Computed values

crystal  space group  case  functional  result  experimental value
delafossite GaAgO<sub>2</sub>  R-3m  +0.8% strain applied along the [0001] axis  LAK  calculated bandgap energy 1.13 eV  unstrained GaAgO2 (R-3m): optical gap 2.4 eV (powder, optical onset)
VHfSr<sub>2</sub>O<sub>6</sub>  P-1  -  PBE+U  lattice parameter a 5.645 angstrom; unit-cell parameter b 5.650 angstrom; unit-cell edge length c 5.660 angstrom  -